## MoSSe in P3m1
DFT-LDA results
m_e*: 0.62 mₑ

## Fe4Co3Ni in Im-3m
PET-OMat-S (machine-learned potential) results
minimum optical phonon frequency ω_min at the Γ point (imaginary modes negative): 10.77 cm-1

## GeSnSTe in P4/mmm
GGA-PBE results
cell volume per atom: 26.3 Å³ per atom

## CaF2 in Fm-3m
GW (G0W0@LDA) results
computed energy gap: 10.75 eV
measured: band gap 12.1 eV (bulk)

## KLuS2 in R-3m, at 2 GPa
r²SCAN results
m_e*: 0.50 mₑ

## HfHg2 in Fd-3m, cubic
r²SCAN results
minimum optical phonon frequency ω_min at the Γ point (imaginary modes negative): -64.59 cm-1

## Mg2SnSiN4 in I-4, tetragonal
PET-OMAD-S+D3(BJ) (machine-learned potential) results
E_form: -0.94 eV/atom

## MoP in P-6m2, +1% biaxial strain in the (0001) plane
GGA-PBE results
strain along the (0001) plane normal: -0.602 %

## aluminum nitride in P-6m2, hexagonal
rVV10 results
computed E_g (direct): 1.998 eV
measured: AlN (F-43m): smallest direct gap 5.93 eV (film, spectroscopic ellipsometry)

## fluorite MgF2 in Fm-3m
GGA-PBE results
hole eff. mass (directional harmonic avg.): 2.051 mₑ

## delafossite silver indium oxide
GGA-PBEsol results
a-axis lattice constant: 3.283 Å
unit-cell edge length c: 18.82 Å
theoretical density: 7.225 g/cm³
average nearest-neighbor distance ⟨d_NN⟩: 2.091 Å
shortest center-to-vertex distance in the In coordination polyhedron: 2.179 Å
maximum first-shell bond length around indium: 2.179 Å
measured: a = 3.277, c = 18.878 Å (diffraction)

## ordered Sn0.125Si0.375Ge0.5 in Amm2, orthorhombic
SevenNet-0 (machine-learned potential) results
cell volume per atom: 23.4 Å³ per atom

## Ba2ZrHfO6 in P4/mmm
GGA-PBE results
compression modulus: 154 GPa

## Ta3Ti2WN6 in P3, trigonal, +2.4% (0001) biaxial strain
DFT-LDA results
cell volume per atom: 11.0 Å³ per atom

## silver telluride in F-43m, cubic
r²SCAN results
computed energy gap: 0.00 eV
measured: Ag2Te (P21/c): band gap 0.06 eV (bulk)

## HTaO3 in R-3c, rhombohedral, under 4 GPa
PET-OMat-S (machine-learned potential) results
cell volume per atom: 9.0 Å³ per atom

## CSiO4 in Imm2, orthorhombic, under 7.5 GPa
mBJ results
computed E_g (direct): 9.113 eV

## rock-salt YSb in Fm-3m
GGA-PBEsol results
theoretical density: 6.110 g/cm³
average nearest-neighbor distance ⟨d_NN⟩: 3.059 Å
a-axis lattice constant: 6.118 Å
mean bond length between the Y site and its 6 nearest neighbours: 3.059 Å
measured: density 5.97 g/cm³ (cubic), a = 6.165 Å (single crystal, 293 K, single-crystal X-ray diffraction)

## CaRh2O4 in Fd-3m, cubic
GGA-PBE results
cell volume per atom: 12.8 Å³ per atom
measured: CaRh2O4 (Pnma): volume 10.48 Å³/atom (diffraction)

## Hg2Mn3O5 in I4/mmm, tetragonal
MACE-MPA-0 (machine-learned potential) results
minimum optical phonon frequency ω_min at the Γ point (imaginary modes negative): 23.80 cm-1

## Sn3In2O6 in I4/mmm, on the lattice of Pb3In2O6
GGA-PBE results
computed energy gap: 0.28 eV

## Li6F5Br in P2/m, monoclinic, under 6 GPa
HSE06@PBE results
computed E_g (direct): 4.885 eV

## ordered Ga0.5Al0.5As in P1, triclinic, Cm-type ordering
HSE06@PBE results
computed energy gap: 1.98 eV

## VNi2Pb in Fm-3m
revPBE results
remark: doubtful: it includes the strain energy of another functional's geometry
E_form: 0.28 eV/atom